| Compound | Case | Method | Energy above the Pourbaix hull at pH = 7 and E = 1.23 V [eV/atom] | Proportion of atoms other than O and H forming aqueous or gaseous species at 1.23 V and pH 7 [%] | Pilling–Bedworth ratio for the O-containing solids formed at pH 7 and 1.23 V |
|---|---|---|---|---|---|
| beta-Ga2O3 | pH: 7 | a Pourbaix diagram (r2SCAN, with tabulated energies of ions and oxides) | 0.00 | 0.00 | 0.0 |